Task: estimate the DFT (r2SCAN) result for CdSb (space group P21/c).
Answer: ΔH$_f$ -0.1 eV per atom
Measurements on CdSb (Pbca) find a formation enthalpy of -15.1 kJ/mol (298 K).

Task: estimate the DFT (r2SCAN) result for NbTcO4 (space group I41md).
Answer: magnetic moment per atom 0.0 μB/atom

Task: estimate the PBEsol against the same mixture result for Li1 O6 Os1 W1 (space group P321) (compare: mixture).
Answer: formation energy with respect to competing phases (PBEsol) 39 meV/atom

Task: estimate the DFT (r2SCAN) result for CaHfN2 (space group R-3m).
Answer: bulk modulus K 181 GPa

Task: estimate the DFT (r2SCAN) result for Al1 K4 Li1 O4 (space group I222).
Answer: ΔH$_f$ -2.0 eV per atom

Q: What does r2SCAN+U give for Mn1 Nb2 O8 Zr1 (space group P2)?
A: The V/N is 12 Å3/atom.

Task: estimate the DFT (r2SCAN) result for O6 Tc2 Th1 (space group P$\bar{3}$1m).
Answer: ΔH$_f$ -2.4 eV per atom

Task: estimate the DFT (r2SCAN) result for Al1 Nd2 Zn1 (space group Fm$\bar{3}$m).
Answer: bulk modulus K 56 GPa

Task: estimate the DFT (r2SCAN) result for ThMg2C2 (space group P-3m1).
Answer: magnetic moment per atom 0.0 μB/atom

Q: What does r2SCAN+D4 give for GeAs (space group R3m)?
A: The V/N is 24 Å3/atom.

Q: What does hybrid DFT (HSE06) give for Ca2Lu2O5 (space group R3m)?
A: The calculated smallest direct gap is 4.39 eV.

Task: estimate the r2SCAN+rVV10 result for B1 Cd1 F7 Mg1 (space group R$\bar{3}$).
Answer: ΔH$_f$ -3.1 eV per atom

Q: What does DFT (r2SCAN) give for Ba2 La1 O6 Ta1 (space group Fm$\bar{3}$m)?
A: The V/N is 16 Å3/atom.

Task: estimate the DFT (r2SCAN) result for MnTcBr6 (space group R3) (remark: the magnetic order is undecided).
Answer: magnetic moment per atom 0.2 μB/atom

Q: What does the Bethe-Salpeter equation (on r2SCAN's bands, from HSE06's gap) give for K2 Mo1 O4 (space group Fd$\bar{3}$m) (gap: HSE06)?
A: The first bright exciton energy (based on the HSE06 gap) is 3.32 eV.

Task: estimate the DFT (PBE) result for Fe9Ir7 (space group Pm-3m).
Answer: calculated energy gap 0.0 eV

Task: estimate the DFT (PBE) result for Pt2 Sc1 Zn1 (space group Fm$\bar{3}$m) (spin-restricted).
Answer: V/N 16 Å3/atom

Task: estimate the mBJ result for O2 Rb1 Tl1 (space group R$\bar{3}$m).
Answer: calculated difference between the lowest direct gap and the fundamental band gap in mBJ 0.11 eV

Task: estimate the the learned potential PET-MAD, at its own relaxed structure and not DFT's result for Ba1 Sn2 (space group P6$_3$mc).
Answer: volume after relaxation with a machine learning potential 37.09 Å3/atom, ML-potential energy of formation for structures optimised with the same potential -0.565 eV per atom and MLIP energy above competing phases (MLIP-relaxed structures) 149 meV/atom
Measurements on Ba1 Sn2 (P-3m1) find a volume of 34.65 Å³/atom (293 K, diffraction).

Q: What does DFT (r2SCAN) give for Ba1 In2 Rh3 (space group P6/mmm)?
A: The V/N is 21 Å3/atom.

Q: What does DFT (r2SCAN) give for F6 Pb1 Zr1 (space group Cmme)?
A: The calculated energy gap is 5.6 eV.

Task: estimate the DFT (r2SCAN) result for Ge1 Mn1 Ti1 (space group P$\bar{6}$2m).
Answer: V/N 15 Å3/atom

Q: What does r2SCAN+rVV10 give for Cu1 I3 Mg1 (space group P$\bar{3}$m1)?
A: The V/N is 31 Å3/atom.

Task: estimate the DFT (r2SCAN) result for Li3Ca4Zn5 (space group Pm).
Answer: V/N 22 Å3/atom